{"formula": "TiSnPt2Se8", "sg": "Cm, #8", "xc": "r²SCAN+D3(BJ)", "ΔEf [eV atom⁻¹]": -0.6}
{"formula": "V5Se4", "sg": "I4/m, #87", "case": "La-for-vanadium substitution (La_V) (12-fold site), 1/15 substitution", "xc": "LDA", "density of electronic states g(E) within roughly 0.4 eV on either side of the Fermi level [states/eV per atom]": 0.907}
{"formula": "ordered LiYI2.5Br1.5", "sg": "Cm, #8", "xc": "DD-PBE0", "theoretical energy band gap [eV]": 4.2}
{"formula": "La2Mn2CGe2(010) surface", "sg": "C2/m, #12", "case": "8.2 Å thick layer", "xc": "HISS", "total magnetic moment per atom [μB per atom]": 1.1}
{"formula": "B2 PdCu", "sg": "Pm-3m, #221", "case": "Nb-for-Pd substitution (Nb_Pd), 1/16 substitution", "xc": "PBEsol", "substitutional energy [eV]": -0.3}
{"formula": "Pb3Sn2SSe4", "sg": "I4/mmm", "case": "(100) surface, 6.4 Å film", "xc": "HSEsol", "remark": "doubtful", "E_vac − EF [eV]": 4.1}
{"formula": "HfSe3", "sg": "P21/m", "case": "sheet, 1 layer", "xc": "HSE06+D3", "CBM depth below vacuum [eV]": 4.6}
{"formula": "MgV4O10", "sg": "Amm2, #38", "case": "Ti-for-vanadium substitution (Ti_V) (9-fold site), 1/12 substitution", "xc": "PBEsol", "density of electronic states g(E) within roughly 0.4 eV on either side of the Fermi level [states/eV per atom]": 0.214, "spin polarisation near the Fermi level [%]": 76.71, "M_tot per cell [μB]": 5, "largest local magnetic moment (spin contribution) [μB]": 0.525}
{"formula": "molybdenum diphosphide", "sg": "Cmc2_1, #36", "case": "In-for-Mo substitution (In_Mo), In doping level: 25%", "xc": "r²SCAN+D3(BJ)", "density of electronic states g(E) within roughly 0.4 eV on either side of the Fermi level [states/eV per atom]": 0.275}
{"formula": "AgCu4", "sg": "I4/mmm, #139", "case": "Ni-for-Cu substitution (Ni_Cu) (next to 12 Cu), 1/20 substitution", "xc": "HSE06", "substitutional energy [eV]": 0.2}
{"formula": "Pt3Ni2CuAl6", "sg": "Cmmm", "case": "neutral Al vacancy (next to 6 Al, 4 Ni and 4 Pt), 24-atom cell", "xc": "r2SCAN", "density of electronic states g(E) within roughly 0.4 eV on either side of the Fermi level [states/eV per atom]": 0.362}
{"formula": "chalcopyrite copper gallium diselenide", "case": "Mo-for-Ga substitution (Mo_Ga), Mo doping level: 25%", "xc": "TPSSh", "M_tot per cell [μB]": 1, "largest local magnetic moment (spin contribution) [μB]": 0.834}
{"formula": "IrZn2Ge(0001) surface", "sg": "P6_3/mmc, #194", "case": "16.4 Å thick layer", "xc": "HSE06", "theoretical energy band gap [eV]": 0.0}
{"formula": "ZrSe2Br2", "sg": "C2/m", "xc": "HSE06+D3", "lattice parameter a [Å]": 6.779, "b [Å]": 12.44, "c [Å]": 7.200}
{"formula": "Fe4CoNi11", "sg": "P4/mmm, #123", "case": "Pd-for-Ni substitution (Pd_Ni) (site 1 of 4), Pd doping level: 4.55%", "xc": "PBEsol", "density of electronic states g(E) within roughly 0.4 eV on either side of the Fermi level [states/eV per atom]": 0.835, "spin polarisation near the Fermi level [%]": -56.43, "M_tot per cell [μB]": 39.98, "largest local magnetic moment (spin contribution) [μB]": 2.912}
{"formula": "NaAuI4O12", "sg": "P1, #1", "xc": "PBEsol", "theoretical maximum bandgap in the neighbourhood of the Fermi energy [eV]": 2.299, "theoretical energy separation between the highest filled and lowest empty states [eV]": 2.299, "measured": "band gap = 2.6 eV"}